According to CHGNet 0.3.0 (machine-learned potential), antifluorite magnesium stannide has a mean atomic volume of 26.4 Å³/atom. In the lab, it shows a volume of 25.80 Å³/atom (diffraction).

At the PBE level, cubic GaNiPtMn in F-43m shows a formation energy from the elements of -0.39 eV atom⁻¹.

At the rSCAN level, B2 AlPd in Pm-3m (at 20 GPa) (remark: without LO-TO splitting) shows a maximum zone-center phonon frequency (no LO-TO splitting) of 290 1/cm.

At the CHGNet 0.3.0 (machine-learned potential) level, tetragonal V2PrLaO6 in P4/mmm shows a C44 of 39.91 GPa, a polycrystalline Poisson's ratio ν (Hill average) of 0.393, a longitudinal wave velocity of the polycrystalline aggregate of 5.726 km/s, a transverse elastic wave velocity in the polycrystal of 2.405 km/s and a Debye temperature from elastic wave velocities of 350.5 K.

According to vdW-DF-cx, hexagonal sodium antimonide (uniaxially strained by +2% along [1-100]) has a mean atomic volume of 30.3 Å³/atom. When unstrained Na3Sb (P63/mmc) is measured, the volume is 29.48 Å³/atom (diffraction).

According to HSE06, a nanosheet of Sn3S2Se4 (remark: doubtful) has an electron affinity (EA) of 4.92 eV.

At the PBEsol+D3(BJ) level, zinc-blende CdS in F-43m (+3% uniaxial strain along [001]) shows a computed bandgap of 1.20 eV. As measured, unstrained CdS (zincblende, F-43m) has a band gap of 2.4 eV (300 K, direct).

At the PBEsol level, a sheet of HAlO2 shows a unit-cell edge length a of 2.890 Å, a unit cell dimension b of 3.674 Å, a separation of the outermost nuclei along the surface normal of 5.274 Å and a first-shell O bond distance (max.) of 1.975 Å.

At the r²SCAN level, trigonal MgCd3Se3Te in P3m1 (remark: without LO-TO splitting) shows a maximum zone-center phonon frequency (no LO-TO splitting) of 305 1/cm.

According to r²SCAN, BeF2 in P6222 has a computed bandgap of 8.88 eV.

At the LDA level, tetragonal ZnHgBa2O4 in P4/mmm (biaxially strained by +1% in the (001) plane) shows a computed bandgap of 0.00 eV.

At the PBEsol level, tetragonal magnesium oxide in P42/mnm shows a min. optical phonon freq. at Γ (imag. as negative) of 103.5 1/cm.

At the PBE level, RbCaMn4Sb4 in P4/mmm shows a mean atomic volume of 26.2 Å³/atom.

At the HSE06@PBE level, Li5TaSe5 in C2/m shows a computed bandgap of 1.30 eV.

According to AM05, CsCl-type PdMg (uniaxially strained by +2% along [001]) has a mean atomic volume of 15.7 Å³/atom. In the lab, unstrained PdMg (Pm-3m) shows a volume of 15.78 Å³/atom (diffraction).

At the r²SCAN+rVV10 level, hexagonal boron nitride in P-6m2 (biaxially strained by +1.5% in the (0001) plane) shows a conduction-band effective mass of 0.83 m₀.

According to r²SCAN, C15 Pt2Na in Fd-3m has a mean atomic volume of 17.6 Å³/atom. In the lab, Pt2Na (Fd-3m) shows a volume of 17.45 Å³/atom (diffraction).

At the PBE level, LaYLu2O6 in Pm (+2% uniaxial strain along [100], other dimensions held) shows a computed smallest direct gap of 3.507 eV.

According to PBEsol, orthorhombic GaSc2N3 in Immm (remark: doubtful: it includes the strain energy of another functional's geometry) has a formation energy from the elements of -1.40 eV atom⁻¹.

At the LDA level, AlSb in F-43m shows a polycrystalline Poisson's ratio ν (Hill average) of 0.270, a theoretical Vickers hardness (Hv, empirical model) of 4.610 GPa, a longitudinal wave velocity of the polycrystalline aggregate of 4.753 km/s, a transverse elastic wave velocity in the polycrystal of 2.669 km/s and a Debye temperature from elastic wave velocities of 288.4 K. Experiment gives it a Poisson's ratio of 0.33 (zincblende), a Knoop hardness of 4 GPa, a longitudinal speed of sound of 4.91 km/s, a transverse speed of sound of 2.84 km/s and a Debye temperature of 292 K (zincblende, 300 K).

At the rev-vdW-DF2 level, tetragonal lead zirconate in P4mm (remark: doubtful) shows a D_calc of 7.846 g/cm³ and a lattice parameter c of 4.266 Å. In the lab, PbZrO3 (Pbam) shows a density of 8.3 g/cm³.

According to PBEsol, WTiCN in P2/m has a mean atomic volume of 9.8 Å³/atom.

According to MACE-MPA-0 (machine-learned potential), monoclinic Pt3RhO8 in P2/m has a compression modulus of 172 GPa.

According to r²SCAN, orthorhombic ordered TiSi0.5Ge0.5 in Pmmm (biaxially strained by +2.4% in the (100) plane) has a mean atomic volume of 15.7 Å³/atom.

At the PBEsol level, monoclinic Ni2Pd2GeSi3 in Pm (biaxially strained by +2% in the (001) plane) shows a first-shell Ni bond distance (max.) of 2.905 Å and an out-of-plane strain normal to (001) of -2.340 %.

At the PBE level, tetragonal CrCuKN2 in P-4m2 (remark: doubtful: it includes the strain energy of another functional's geometry) shows a formation energy from the elements of -0.05 eV atom⁻¹.

At the SCAN level, tetragonal strontium aluminum tantalate in P4/mmm (biaxially strained by +0.5% in the (001) plane) shows a computed smallest direct gap of 1.965 eV.

According to PBEsol, tetragonal Al2MnTe4 in I-42m has a total magnetic moment per atom of 0.00 μB per atom.

At the PBE level, rhombohedral ordered Sn0.5Ge0.5Se in R-3m (biaxially strained by -1% in the (0001) plane) shows a mean atomic volume of 25.1 Å³/atom.

At the LDA level, monoclinic La4O4SSe in P2/m (biaxially strained by +3.6% in the (001) plane) shows a computed bandgap of 2.19 eV.

At the PET-MAD-S 1.6 (machine-learned potential) level, Ag2CuSn in Pm shows a min. optical phonon freq. at Γ (imag. as negative) of 51.91 1/cm.

According to PBEsol, a nanosheet of VHf3SSe7 has a ⟨dNN⟩ of 2.561 Å, a separation of the outermost nuclei along the surface normal of 3.246 Å, a unit-cell edge length a of 3.602 Å, a unit cell dimension b of 12.45 Å and an average nearest-neighbor distance at the 6-coordinate V site of 2.512 Å.